Simulation summary

hafnium titanium oxide (HfTiO$_{4}$) [Pc, #7], ε_[100] = -0.5%, uniaxial / MACE-MPA-0+D3(BJ) (machine-learned potential) / energy relative to the unstrained cell 0.233 meV/atom / uniaxial stress, positive in tension -1.373 GPa
A15 Nb$_{3}$Au / vdW-DF-cx / volume 17.5 Å³ per atom; vs measured: volume 17.73 Å³/atom (diffraction)
hafnium tungsten nitride (HfWN$_{2}$) [P-3m1, #164] / SevenNet-l3i5 (machine-learned potential) / elastic constant C44 76.13 GPa / Poisson's ratio (Hill average) 0.363 / longitudinal speed of sound in a polycrystal 5.628 km/s / transverse speed of sound in a polycrystal 2.613 km/s / elastic Debye temperature 390.6 K
CuGaO2 [Cmc21] / rev-vdW-DF2 / lattice constant a 3.201 Å / lattice constant b 5.859 Å / lattice constant c 9.995 Å / density 5.855 g/cm³ / mean distance to the nearest neighbour 1.888 Å / shortest distance from Ga to its first shell of neighbours 1.837 Å; vs measured: CuGaO2 (R-3m): density 6.034 g/cm³ (X-ray)
Cd$_{6}$S$_{4}$TeSe [R3, #146] / PBEsol / formation energy -0.57 eV per atom
scandium aluminum gallium nitride (Sc$_{2}$AlGa$_{3}$N$_{6}$) [P2/m, #10] / PET-OMat-S (machine-learned potential) / formation energy -0.81 eV per atom
lithium magnesium gallium oxide (LiMg$_{6}$GaO$_{8}$) [P4/mmm, #123] / HSE06 / computed band gap 4.36 eV
bismuth selenide (BiSe$_{3}$) [P4/mmm, #123] / PBE / volume 27.3 Å³ per atom
barium lead tin oxide (BaPbSn$_{2}$O$_{6}$) [Amm2, #38] / PBE+D3(BJ) / hole mass (harmonic mean over directions) 1.430 m_e
MoSi$_{7}$C$_{8}$ [R3m, #160], ε_[0001] = +0.5%, uniaxial / MACE-MPA-0 (machine-learned potential) / volume 10.8 Å³ per atom
lithium manganese vanadium fluoride (LiMnVF$_{6}$) [P4$_{2}$nm, #102], (110) in-plane biaxial strain of -1.5% / r2SCAN / magnetic moment 0.78 μB per atom
platinum cobalt boride (PtCoB$_{2}$) [I-4m2, #119], (001) in-plane biaxial strain of +1.5% / PBE / lattice constant a 3.216 Å / lattice constant c 14.74 Å / density 12.01 g/cm³ / mean distance to the nearest neighbour 1.997 Å / shortest distance from Pt to its first shell of neighbours 2.300 Å / longest distance from Pt to its first shell of neighbours 2.806 Å